Compound, Space group, System, Functional, Remark, Result, measured
Ba3InN4Sc, Pmm2, -, DFT (r2SCAN), -, calculated bandgap 0.00 eV, -
N8NiTi7, Fm-3m, -, DFT (r2SCAN), -, ρ 5.56 g/cm³; decomposition energy ΔE_d (compound minus competing phases) 76 meV per atom; cohesive energy 6.40 eV per atom; density of states at the Fermi level 0.48 per eV per atom, -
RhAs, P21/c, no spin, r2SCAN+rVV10, -, volume 16.0 Å3/atom, RhAs (Pnma): volume = 15.09 Å³/atom (diffraction)
DyAl2PBr6, Ccce, -, r2SCAN+rVV10, 4f moments left out, total magnetic moment per atom 0.00 Bohr magnetons per atom, -
NbSe4, P4/mcc, -, DFT (r2SCAN), -, compression modulus 56 GPa, -
Rh2PdAlSi2, Pnma, -, DFT (r2SCAN), -, total magnetic moment per atom 0.00 Bohr magnetons per atom, -
C6Si2SnTi9, P-3m1, -, DFT (r2SCAN), -, total magnetic moment per atom 0.00 Bohr magnetons per atom, -
ClCuHgP, C2/m, -, r2SCAN+rVV10, -, calculated min. direct gap 0.34 eV, -
O5Pt2W, I41/a, -, DFT (r2SCAN), -, heat of formation -1.14 eV per atom, -
Ba2OsO3N, Cmcm, -, "r2SCAN, quasi-harmonic to first order", -, mean linear thermal expansion coefficient at 300 K from r2SCAN 9.6 ×10⁻⁶ K⁻¹; linear thermal expansivity α averaged from 300 K to 1000 K using the r2SCAN meta-GGA 10.7 ×10⁻⁶ K⁻¹; mode-averaged Grüneisen parameter at 300 K calculated with the r²SCAN functional 1.57; constant-volume thermal pressure coefficient at 300 K from the r2SCAN functional 3.51 MPa/K, -
CuGaMn2, P4/mmm, (101) slab, DFT (r2SCAN), -, surface energy per unit area 1.46 J m⁻², -
Fe2(S2)(SO4)2·22H2O, P-1, (1-10) slab, r2SCAN+rVV10, -, ionization energy 5.76 eV, -
CuFeMgO6Ru, P1, -, DFT (r2SCAN), -, volume 10.3 Å3/atom, -
Ba3Ge4O6, P-1, -, DFT (r2SCAN), -, heat of formation -2.08 eV per atom, -
NiPt, Pmma, -, DFT (r2SCAN), -, shear modulus 85 GPa; Young's modulus of elasticity 226 GPa, -
Ca2LuY2Co5C5, Pmmm, -, DFT (r2SCAN), -, heat of formation -0.20 eV per atom, -
BaMg2Sn, P4/nmm, -, DFT (r2SCAN), -, volume 30.7 Å3/atom, -
Ag2O5SiZn2, P21/c, -, DFT (r2SCAN), -, ρ 5.22 g/cm³; decomposition energy ΔE_d (compound minus competing phases) 65 meV per atom; cohesive energy 4.32 eV per atom, -
Mg2O3Zn, Immm, -, DFT (r2SCAN), -, ρ 4.75 g/cm³; decomposition energy ΔE_d (compound minus competing phases) 30 meV per atom; cohesive energy 4.73 eV per atom, -
BaMn4O12, Im-3m, -, DFT (r2SCAN), -, ρ 4.50 g/cm³; decomposition energy ΔE_d (compound minus competing phases) 611 meV per atom; cohesive energy 4.10 eV per atom; density of states at the Fermi level 0.67 per eV per atom, -
Ba3FeN5W, C2/m, -, DFT (r2SCAN), -, total magnetic moment per atom 0.00 Bohr magnetons per atom, -
Co2SiTi, Pnma, (201) slab, DFT (r2SCAN), -, work function φ 4.15 eV, -
BiCu3F11Rb2, Cm, -, r2SCAN+U, -, calculated bandgap 2.70 eV, -
Co2O3, R-3c, -, DFT (r2SCAN), -, ρ 6.54 g/cm³; decomposition energy ΔE_d (compound minus competing phases) -35 meV per atom; cohesive energy 4.92 eV per atom, Co2O3 (phase not stated): density = 5.18 g/cm³ (288 to 298 K)